monoclinic Sn2SiGe7C10 (C2, No. 5) (shear strain of +0.75% between the [100] and [001] directions) was studied in r2SCAN, where its conduction-band effective mass equals 0.34 m₀.
Within SevenNet-l3i5 (machine-learned potential), orthorhombic Cd2Mg2S3Te (Pmmm, No. 47) is found to have a formation enthalpy of -0.78 eV/atom.
tetragonal WMoCuAl5 (P4/mmm, No. 123) (+3% (110) biaxial strain) was studied in SevenNet-l3i5 (machine-learned potential), where its volume per atom equals 15.4 Å³/atom.
A two-dimensional crystal of ReMoS2Se2 (in-plane εxx = εyy = +1.5%) was studied in rev-vdW-DF2 (remark: doubtful), where its work function Φ equals 4.28 eV.
BaMg4Si3 (P4/mmm) was studied in PBEsol, where its formation enthalpy equals -0.30 eV/atom.
Within WC, cubic IrIn (Pm-3m, No. 221) (+2% (001) biaxial strain) is found to have an electronic DOS in a window of about ±0.2 eV centered on the Fermi energy of 0.584 states/eV per atom and a mean magnitude of the group velocity on the Fermi surface of 3.623 10⁵ m/s.
Within PBE, a two-dimensional crystal of Nb2Se3S is found to have a mean nearest-neighbor separation of 2.538 Å, a z_max − z_min of the atomic positions of 3.418 Å, a lattice parameter a of 3.439 Å, a lattice parameter b of 5.970 Å and an average Nb-site bond length (6 nearest neighbors) of 2.583 Å.
hexagonal MoWS4 (P-6m2, No. 187) (+2% (0001) biaxial strain) was studied in PET-MAD-S 1.6+D3(BJ) (machine-learned potential), where its volume per atom equals 18.5 Å³/atom.
Within PET-OMat-S (machine-learned potential), orthorhombic Ti3NiSi8 (Cmmm, No. 65) is found to have a lowest zone-centre optic mode frequency (negative when imaginary) of 40.21 cm^-1.
Within LDA, KLiMoO4 (Cm) (remark: doubtful: it includes the strain energy of another functional's geometry) is found to have a formation enthalpy of -2.27 eV/atom.
Within PBE, Co3Te4 (Fd-3m) is found to have a net magnetization of 0.00 Bohr magnetons per atom.
Within PBE, ScIn3O6 (P-3m1) (remark: without LO-TO splitting) is found to have a highest phonon wavenumber at q = 0 (without LO–TO splitting) of 593 cm^-1.
In the lab, MnCo2Ge (Fm-3m) shows a saturation moment per atom of 1.23 μB (Heusler). L21 MnCo2Ge was studied in r2SCAN, where its net magnetization equals 1.26 Bohr magnetons per atom.
Ge3C (P-3m1) was studied in r²SCAN+rVV10 (remark: doubtful: it includes the strain energy of another functional's geometry), where its formation enthalpy equals 1.04 eV/atom.
rhombohedral potassium yttrium tetrafluoride (R-3m, No. 166) (shear strain of +4.5% between the [0001] and [1-100] directions) was studied in PBE, where its lowest zone-centre optic mode frequency (negative when imaginary) equals 81.70 cm^-1.
Within SevenNet-0 (machine-learned potential), monoclinic Mg3Co5O8 (Pm, No. 6) (remark: not the ground state) is found to have a volume per atom of 12.3 Å³/atom.
In the lab, unstrained SnS2 (CdI2 type, P-3m1) shows a smallest direct gap of 2.88 eV (single crystal, forbidden direct transitions, optical absorption). Within HSE06@PBE, 2H-tin(IV) sulfide (+3% (0001) biaxial strain) is found to have a calculated minimum direct energy gap of 1.732 eV.
Pb2TeS (P-4m2) was studied in PBE (remark: doubtful: the gap is so narrow that the bands may be inverted), where its hole eff. mass (directional harmonic avg.) equals 0.570 m₀.
hexagonal ErNdFe12P7 (P-6, No. 174) was studied in PBE, where its lattice parameter a equals 8.979 Å and its c equals 3.658 Å.
monoclinic Pb6S5Se (C2/m, No. 12) (pressure: 2 GPa) was studied in r2SCAN, where its longest center-to-vertex distance in the Pb coordination polyhedron equals 3.020 Å and its volume change equals -3.235 %.
monoclinic MnNiCl2Br2 (C2/m, No. 12) was studied in LDA, where its volume per atom equals 20.4 Å³/atom.
When TiO2 (anatase, I41/amd) is measured, the smallest direct gap is 3.5 eV. TiO2-II (Pbcn) was studied in PBEsol+U, where its calculated minimum direct energy gap equals 2.930 eV.
trigonal ScGe2SbTe5 (P3m1, No. 156) (uniaxial strain ∥ [1-100]: -0.8%) was studied in rev-vdW-DF2, where its volume per atom equals 29.0 Å³/atom.
Within LDA, trigonal Zn7HgS8 (P3m1, No. 156) is found to have a volume per atom of 19.6 Å³/atom.
orthorhombic RbNdCoSe3 (Cmcm, No. 63) was studied in PBE, where its volume per atom equals 30.6 Å³/atom.
In experiments on unstrained WSe2 (P63/mmc), the highest zone-centre phonon is 310 cm⁻¹ (resonant Raman scattering). Within PBE+D3(BJ), 2H-tungsten diselenide (+1% (0001) biaxial strain) (remark: without LO-TO splitting) is found to have a highest phonon wavenumber at q = 0 (without LO–TO splitting) of 303 cm^-1.
monoclinic GaAlSb2 (Cm, No. 8) (+2.4% equibiaxial strain in (001), other strain components zero) was studied in LDA (remark: doubtful), where its energy relative to the unstrained structure equals 12.38 meV per atom.
tetragonal Ba4Zr3SnO12 (P4/mmm, No. 123) (-1% (001) biaxial strain) was studied in r2SCAN, where its conduction-band effective mass equals 0.59 m₀.
monoclinic NaP2SbSe6 (C2, No. 5) was studied in r²SCAN+D3(BJ), where its conduction-band effective mass equals 0.69 m₀.
Within PBEsol+D3(BJ), trigonal CdZnO2 (P3m1, No. 156) (remark: doubtful: it includes the strain energy of another functional's geometry) is found to have a formation enthalpy of -1.17 eV/atom.
Within HSE06, W2TiVO8 (Immm) (+2.4% biaxial strain in the (001) plane) (remark: not the ground state) is found to have a net magnetization of 0.25 Bohr magnetons per atom.
tetragonal B3AsSb2 (I-4m2, No. 119) was studied in PBEsol (remark: doubtful), where its average ε∞ equals 11.13 and its orientationally averaged refractive index in the long-wavelength limit equals 3.336.